DFT-r2SCAN run on MoHfSi(210) surface (space group Pnma, #62) finished: r²SCAN ΔE_ads(O) = -2.211 eV
DFT-r2SCAN run on Ti4N3 (space group R-3m, #166), non-spin-polarized finished: E_form = -1.71 eV/atom
the study of doping limits (r2SCAN+rVV10, against HSE06's band edges) run on Sr2As2S5 (space group Pca21) finished: upper limit of the Fermi level under n-type doping, measured down from the CBM = 0.46 eV, p-type pinning energy relative to the VBM = -0.22 eV, min(n-type doping limit below CBM, p-type doping limit above VBM) = -0.22 eV
RPBE run on Cu6ZrSi2(113) surface (space group P4/mmm, #123) finished: E_surf = 1.22 J m-2
HSE06+D3 run on BiHoTe3 (space group R3m, #160) finished: E_form = -0.93 eV/atom
optB86b-vdW run on Pt3Bi4Te2 (space group P31m) finished: E_form = -0.27 eV/atom
DFT-r2SCAN run on SnIrTb (space group P-62m, #189) finished: E_form = -0.93 eV/atom
the study of adsorption in HSE06+D4 (starting from r2SCAN's structures) run on PbPd2Ho2(201) surface (space group P4/mbm, #127) finished: energy of adsorption of hydrogen from D4-corrected HSE06 = -0.70 eV, energy of adsorption of nitrogen from D4-corrected HSE06 = -0.35 eV, HSE06+D4 adsorption energy difference (H minus N) = -0.35 eV
DFT-r2SCAN run on hexagonal perovskite Ru2MgBa3O9(10-11) surface (remark: may be polar) finished: E_surf = 1.14 J m-2
r2SCAN+rVV10 run on In3CuSc5(11-21) surface (space group P6_3/mcm, #193) finished: E_surf = 1.52 J m-2
r2SCAN+U run on Nd3Fe5O12 (space group Ia-3d) finished: G = 74 GPa, Young's modulus E = 192 GPa
DFT-r2SCAN run on La2NBr (space group P6_3/mmc, #194) finished: bulk modulus B_0 = 72 GPa
DFT-r2SCAN run on ZnNi7Ca2P3 (space group I-4m2, #119) finished: atomic volume = 13.7 Å³ per atom
BEEF-vdW, on RPBE's structures run on FeMn3Si4(10-11) surface (space group R3, #146) finished: adsorption energy ΔE_O calculated with the BEEF-vdW functional = -0.69 eV
DFT-r2SCAN run on FeCo3 (space group Fm-3m), neutral Co vacancy finished: change in total supercell magnetisation on introducing a vacancy = -1.94 Bohr magnetons
r2SCAN+U run on Nb8PdCo7La8Ca8O48 (space group P1, #1) finished: G = 64 GPa, Young's modulus E = 168 GPa
DFT-r2SCAN run on IrY3 (space group Pnma, #62) finished: net spin moment = 0.00 μB/atom
PBE0 run on ilmenite-type MgGeO3 (space group R-3) finished: calculated minimum vertical gap between the valence and conduction bands = 6.88 eV, density = 4.98 g/cm^3, energy relative to competing phases = 15 meV atom⁻¹; vs experimental value: density = 4.97 g/cm³ (ilmenite); MgGeO3 (Pbca): optical gap = 5.68 eV (polycrystal, 295 K, diffuse reflectance)
DFT-r2SCAN run on ScAsO3 (space group Pnma, #62), neutral oxygen-site vacancy (V_O) finished: change in total supercell magnetisation on introducing a vacancy = 0.00 Bohr magnetons
DFT-HSE06 run on In11Sb3O24 (space group P1, #1) finished: calculated minimum vertical gap between the valence and conduction bands = 2.67 eV, calculated electronic band gap E_g with SOC included = 2.65 eV
DFT-r2SCAN run on Ga2GeTe (space group I-42d), (110) surface finished: IP = 4.81 eV
DFT-r2SCAN run on InAsSe (space group P3m1) finished: density = 5.17 g/cm^3, energy relative to competing phases = 77 meV atom⁻¹, cohesive energy (E_coh) = 2.99 eV/atom
r2SCAN+rVV10 run on Ga2TeS2(110) surface (space group I4_1md, #109) finished: E_surf = 0.66 J m-2
r2SCAN+U run on V3Ca2O8 (space group C2/m, #12) finished: density = 3.83 g/cm^3, energy relative to competing phases = 23 meV atom⁻¹
DFT-HSE06 run on Ca3SiO (space group Pnma, #62) finished: calculated minimum vertical gap between the valence and conduction bands = 0.57 eV; vs experimental value: band gap = 0.87 eV (powder, diffuse reflectance)
r2SCAN+rVV10 run on Sc2CaTe4 (space group P2/m, #10) finished: density = 4.86 g/cm^3, energy relative to competing phases = 19 meV atom⁻¹, cohesive energy (E_coh) = 4.49 eV/atom
DFT-r2SCAN run on Er4S3(01-18) surface (space group R-3m, #166) (remark: on (01−18), next to Er) finished: r2SCAN E_act for H2_ads dissociation = 0.06 eV, r2SCAN dissociative adsorption energy of H2 (adjacent fragments) = -1.76 eV, E_TS for H2 dissociation in r2SCAN = -0.10 eV
HSEsol run on Be8SnSi8Sb15 (space group C2) finished: atomic volume = 23.8 Å³ per atom
DFT-r2SCAN run on GaCu2Te3(101) surface (space group Cc, #9) finished: E_surf = 0.42 J m-2
DFT-r2SCAN run on Co3La2 (space group Cmce, #64) finished: bulk modulus B_0 = 64 GPa
DFT-r2SCAN run on Zn24CuCa7O32(001) surface (space group P1, #1) finished: E_surf = 0.82 J m-2
HSE06+D3 run on Pd7CaSe16O40 (space group P-1, #2) finished: E_form = -0.74 eV/atom